Calculated properties

Formula & Symmetry & System & Method & Remark & Result & experiment \\
\hline
PdNi₃Ag₂Sn₂ & No. 6 & ε_biax = +1.5% in the (010) plane & SevenNet-0 (machine-learned potential) & - & volume 16 Å³ per atom & - \\
PtMn₂ & No. 71 & - & rSCAN & not the ground state & net moment 2.9 μB per atom & - \\
ceria (CeO₂) & - & ε_biax = -1% in the (001) plane & GGA-PBEsol & - & lowest optical phonon at the zone centre (negative if imaginary) 290.5 cm⁻¹; mean electronic relative permittivity 7.771; long-wavelength refractive index (mean over directions) 2.788; birefringence (extraordinary less ordinary index) 0.018 & unstrained CeO2 (Fm-3m): electronic permittivity 5.31 (single crystal, transmissivity and reflectivity); unstrained CeO2 (fluorite, Fm-3m): refractive index 2.2 (infrared) \\
Ni₂ZrTiO₆ & No. 146 & - & PW91 & - & net moment 0.4 μB per atom & - \\
NaLiCu₂O₄ & No. 2 & ε_biax = +0.5% in the (010) plane & GGA-PBE & - & lattice constant a 3.458 Å; lattice constant b 5.157 Å; lattice constant c 5.274 Å; density 4.134 g/cm³; mean distance to the nearest neighbour 1.949 Å; shortest distance from Li to its first shell of neighbours 2.142 Å & - \\
ZrCl₄ & No. 13 & - & PET-MAD-S 1.6+D3(BJ) (machine-learned potential) & - & volume 27 Å³ per atom & volume 27.82 Å³/atom (diffraction) \\
SbB₇N₈ & No. 187 & cell parameters taken from AlB₇N₈ & LDA & - & density of states within about 0.4 eV of the Fermi level 0.062 states/eV per atom & - \\
Hf4CN3 & Pm-3m & - & PET-MAD-S 1.6 (machine-learned potential) & - & volume 12 Å³ per atom & - \\
NaMgSb & P4/nmm & -3.6% biaxial strain in the (001) plane & GGA-PBE & - & lattice constant a 4.490 Å; lattice constant c 7.855 Å; density 3.546 g/cm³; mean distance to the nearest neighbour 2.999 Å; shortest distance from Mg to its first shell of neighbours 2.885 Å; longest distance from Mg to its first shell of neighbours 3.601 Å & unstrained NaMgSb (P4/nmm): a = 4.653, c = 7.64 Å (diffraction) \\
InSnPBr & No. 160 & - & optB88-vdW & - & lowest optical phonon at the zone centre (negative if imaginary) 64.20 cm⁻¹ & - \\
CrN & No. 194 & cell parameters taken from WN & PET-OMat-S (machine-learned potential) & - & lowest optical phonon at the zone centre (negative if imaginary) -463.0 cm⁻¹ & - \\
cubic NaTaO₃ & No. 221 & - & r²SCAN & - & volume 12 Å³ per atom & volume 12.15 Å³/atom (diffraction) \\
L12 Fe₃Ni & - & - & GGA-PBE & - & net moment 2.1 μB per atom & - \\
ZrGeSi₂O₈ & No. 12 & ε_biax = +0.8% in the (001) plane & GLLB-SC & - & hole mass (harmonic mean over directions) 1.861 m_e & - \\
MgGeO₃ & No. 8 & - & HSE06@PBE & - & calculated smallest direct gap 1.897 eV & MgGeO3 (Pbca): optical gap 5.68 eV (polycrystal, 295 K, diffuse reflectance) \\
RuCoNi₂Si₈ & No. 65 & pressure: 8 GPa & GGA-PBE & - & lattice constant a 7.650 Å; lattice constant b 10.82 Å; lattice constant c 3.778 Å; density 5.334 g/cm³; mean distance to the nearest neighbour 2.304 Å; shortest distance from Si to its first shell of neighbours 2.288 Å & - \\